crystal & space group & system & method & remark & volume [Å³/atom] & measured \\
\hline
δ-HfN & - & +3.6% biaxial strain in the (111) plane & PBE & - & 12.1 & unstrained HfN (Fm-3m): volume = 11.53 Å³/atom (diffraction) \\
orthorhombic barium tin titanium oxide (Ba$_2$SnTiO$_6$) & Pmm2, No. 25 & - & LDA & - & 13.0 & - \\
tetragonal Y$_2$RhZn intermetallic & P4/mmm, No. 123 & +1.5% biaxial strain in the (001) plane & PBE & - & 21.8 & - \\
rhombohedral chromium telluride (Cr$_2$Te$_3$) & R$\bar{3}$, No. 148 & - & MACE-MPA-0 (machine-learned potential) & - & 25.7 & Cr2Te3 (P-31c): volume = 24.27 Å³/atom (diffraction) \\
cubic SrSbO$_3$ & Pm$\bar{3}$m, No. 221 & - & SevenNet-l3i5 (machine-learned potential) & - & 14.9 & - \\
trigonal In$_4$P$_3$As & P3m1, No. 156 & - & PBEsol & - & 26.1 & - \\
rhombohedral InSbO$_2$ & R$\bar{3}$m, No. 166 & - & PBEsol & - & 16.4 & - \\
tetragonal strontium bismuth tantalum oxide (SrBi$_2$Ta$_2$O$_9$) & I4/mmm, No. 139 & -1% biaxial strain in the (001) plane & r²SCAN & - & 13.4 & unstrained SrBi2Ta2O9 (I4/mmm): volume = 13.85 Å³/atom (diffraction) \\
monoclinic zirconium platinum selenide (ZrPt$_3$Se$_8$) & P2/m, No. 10 & -0.8% biaxial strain in the (001) plane & vdW-DF & doubtful: it relaxed to a cell whose proportions differ from the given one's by over 8% & 25.9 & - \\
trigonal TaSi$_4$C$_5$ & P3m1, No. 156 & -0.75% biaxial strain in the (0001) plane & r²SCAN & - & 11.0 & - \\
rock-salt VC & Fm$\bar{3}$m, No. 225 & at 12 GPa & r²SCAN & - & 8.6 & VC (Fm-3m) at ambient pressure: volume = 9.14 Å³/atom (diffraction) \\
ZrSiO4 & P2/c & at 8 GPa & SevenNet-0+D3(BJ) (machine-learned potential) & - & 10.9 & ZrSiO4 (I41/amd) at ambient pressure: volume = 10.95 Å³/atom (diffraction) \\
trigonal Zn$_2$STe & P3m1, No. 156 & -0.75% biaxial strain in the (11-20) plane & LDA & - & 22.7 & - \\
rhombohedral magnesium cadmium tin oxide (MgCdSn$_2$O$_6$) & R3, No. 146 & at 5 GPa & SevenNet-l3i5 (machine-learned potential) & - & 12.2 & - \\
tetragonal AgCuAl$_4$ intermetallic & P4/mmm, No. 123 & at 2.5 GPa & PBEsol & - & 16.9 & - \\
NiAs-type MoN & - & - & PET-OMAD-S (machine-learned potential) & - & 9.8 & MoN (P63mc): volume = 10.01 Å³/atom (diffraction) \\
hexagonal molybdenum vanadium telluride (MoVTe$_4$) & P$\bar{6}$m2, No. 187 & - & rev-vdW-DF2 & - & 25.2 & - \\
γ-TaNO & - & +2.25% uniaxial strain along [010] & PET-OMAD-S+D3(BJ) (machine-learned potential) & - & 13.3 & unstrained TaNO (C2/m): volume = 13.51 Å³/atom (diffraction) \\
alpha-LiAlO$_2$ & R$\bar{3}$m, No. 166 & - & PBEsol & - & 8.2 & LiAlO2 (P41212): volume = 10.52 Å³/atom (diffraction) \\
orthorhombic tantalum niobium phosphide (TaNbP$_2$) & Imm2, No. 44 & +3% biaxial strain in the (001) plane & PBE & - & 16.5 & - \\
wurtzite AlN & P63mc & - & SevenNet-0+D3(BJ) (machine-learned potential) & - & 10.4 & volume = 10.43 Å³/atom (diffraction) \\
monoclinic hafnium zirconium titanium oxide (HfZrTi$_2$O$_8$) & Pm, No. 6 & +0.8% biaxial strain in the (001) plane & SevenNet-l3i5 (machine-learned potential) & - & 19.3 & - \\
trigonal cadmium zinc selenide (CdZn$_2$Se$_3$) & P3m1, No. 156 & - & Stillinger-Weber (force field) & - & 24.3 & - \\
tetragonal CoPd$_2$Fe intermetallic & P4/mmm, No. 123 & - & EAM (force field) & - & 13.3 & - \\